PBE+D3(BJ) run on Ga2In2SSe3 [P3m1, No. 156] finished: a-axis lattice constant = 3.860 Å, unit cell dimension c = 16.15 Å
PBEsol run on RhMn [Pm-3m, No. 221] finished: a-axis lattice constant = 2.997 Å, D_calc = 9.737 g/cm^3, mean NN distance = 2.595 Å, shortest interatomic distance = 2.595 Å; vs observed: a = 3.051 Å (CsCl type (B2), X-ray diffraction)
PBEsol run on InGa3N4 [P3m1], Pb substituting for Ga (site 1 of 3), 1 in 12 finished: a-axis lattice constant = 3.300 Å, unit cell dimension c = 10.84 Å, average distance from the impurity site to the 4 nearest atoms = 2.207 Å, relative variation of the volume per atom = 3.481 %
PBEsol run on InSc5N6 [Cmmm, No. 65], S dopant on a N site (S_N) (site 3 of 4), on 1 of 12 sublattice sites finished: a-axis lattice constant = 4.580 Å, lattice constant b = 13.67 Å, unit cell dimension c = 4.574 Å, average distance from the impurity site to the 6 nearest atoms = 2.441 Å, relative variation of the volume per atom = 4.315 %
PBE run on Sn2GeSi3N8 [C2, No. 5] finished: a-axis lattice constant = 9.721 Å, lattice constant b = 6.924 Å, unit cell dimension c = 6.826 Å
PBEsol run on lithium calcium orthosilicate (Li2CaSiO4) [I-42m, No. 121] finished: a-axis lattice constant = 5.024 Å, unit cell dimension c = 6.441 Å, D_calc = 2.983 g/cm^3, mean NN distance = 1.814 Å, shortest interatomic distance = 1.648 Å; vs observed: a = 5.047, c = 6.486 Å (tetragonal I-42m)
PBE run on Na6SbBi [P-6m2] finished: a-axis lattice constant = 5.425 Å, unit cell dimension c = 9.649 Å, D_calc = 3.164 g/cm^3, mean NN distance = 3.157 Å, shortest interatomic distance = 3.132 Å
PBEsol run on LaYCu2Sb4 [P4mm] finished: a-axis lattice constant = 4.298 Å, unit cell dimension c = 9.959 Å
PBEsol run on Ge3N4 [P31c] finished: a-axis lattice constant = 8.230 Å, unit cell dimension c = 5.951 Å; vs observed: a = 8.202, c = 5.941 Å (α)
PBE run on ScAlN2 [C2/m], Cd substituting for Al, under +1% of biaxial strain in the (11-20) plane ({110} on the underlying cubic axes), 25% Cd finished: a-axis lattice constant = 5.349 Å, lattice constant b = 3.152 Å, unit cell dimension c = 5.300 Å, average distance from the impurity site to the 6 nearest atoms = 2.259 Å, relative variation of the volume per atom = 3.580 %
r2SCAN run on TaNbC2 [P-6m2] finished: a-axis lattice constant = 3.698 Å, unit cell dimension c = 4.428 Å
PBE+D3(BJ) run on β-indium(II) selenide [P63/mmc, No. 194] finished: a-axis lattice constant = 4.020 Å, unit cell dimension c = 16.71 Å, D_calc = 5.504 g/cm^3, mean NN distance = 2.655 Å, average layer spacing d_avg = 8.357 Å; vs observed: a = 4.005, c = 16.64 Å, density 5.55 g/cm³ (hexagonal)
PBEsol run on La2PdCuSb4 [P-4m2] finished: a-axis lattice constant = 4.416 Å, unit cell dimension c = 10.01 Å
PBE run on GST225 (Ge2Sb2Te5) [Cm, No. 8] finished: a-axis lattice constant = 13.67 Å, lattice constant b = 6.118 Å, unit cell dimension c = 9.649 Å, D_calc = 5.888 g/cm^3, mean NN distance = 2.852 Å, β angle of the conventional unit cell = 134.1 degrees; vs observed: Ge2Sb2Te5 (trigonal, P-3m1): density 6.35 g/cm³ (single crystal, X-ray density)
PBEsol run on gallium mononitride (GaN), O dopant on a N site (O_N), on 1 of 18 sublattice sites finished: a-axis lattice constant = 3.192 Å, unit cell dimension c = 5.211 Å, average distance from the impurity site to the 4 nearest atoms = 2.024 Å, relative variation of the volume per atom = 1.221 %
PBEsol run on MnPdGe [P-62m], Fe substituting for Mn, 1 in 9 finished: a-axis lattice constant = 7.051 Å, unit cell dimension c = 2.953 Å, average distance from the impurity site to the 13 nearest atoms = 2.758 Å, relative variation of the volume per atom = -0.473 %
PBE run on Ni2Fe3 [I4/mmm, No. 139] finished: a-axis lattice constant = 2.501 Å, unit cell dimension c = 18.23 Å, D_calc = 8.297 g/cm^3, mean NN distance = 2.501 Å, shortest interatomic distance = 2.501 Å
PBE+D3(BJ) run on WSTe [P-6m2, No. 187], Sb dopant on a Te site (Sb_Te), on 1 of 8 sublattice sites finished: a-axis lattice constant = 3.280 Å, unit cell dimension c = 13.06 Å, average distance from the impurity site to the 3 nearest atoms = 2.771 Å, relative variation of the volume per atom = -0.834 %
PBE run on metallic silver (Ag), substitutional Au impurity (Au_Ag), x_Au = 12.5% finished: a-axis lattice constant = 4.146 Å, average distance from the impurity site to the 12 nearest atoms = 2.932 Å, relative variation of the volume per atom = -0.138 %
PBEsol run on Sb2S3, sheet finished: a-axis lattice constant = 3.776 Å, lattice constant b = 13.94 Å, mean NN distance = 2.496 Å, vertical height h between the lowest and highest atoms = 6.551 Å, ⟨d_NN⟩ for S = 2.501 Å
PBE run on MoTa [Cmmm, No. 65], Fe dopant on a Mo site (Fe_Mo), x_Fe = 6.25% finished: a-axis lattice constant = 3.223 Å, lattice constant b = 4.662 Å, unit cell dimension c = 4.464 Å, average distance from the impurity site to the 8 nearest atoms = 2.770 Å, relative variation of the volume per atom = -0.844 %
r2SCAN run on pyrite-type magnesium dioxide finished: a-axis lattice constant = 4.826 Å; vs observed: MgO2 (Pa-3): a = 4.839 Å (nanostructure, powder XRD matched to a JCPDF card)
PBEsol run on Al4PSb3 [Cm, No. 8], Te dopant on a Sb site (Te_Sb) (site 3 of 3), x_Te = 8.33% finished: a-axis lattice constant = 15.59 Å, lattice constant b = 4.278 Å, unit cell dimension c = 7.275 Å, average distance from the impurity site to the 4 nearest atoms = 2.740 Å, relative variation of the volume per atom = 0.174 %
PBEsol run on Ir2WNbO8 [Cmmm, No. 65] finished: a-axis lattice constant = 6.537 Å, lattice constant b = 6.651 Å, unit cell dimension c = 6.124 Å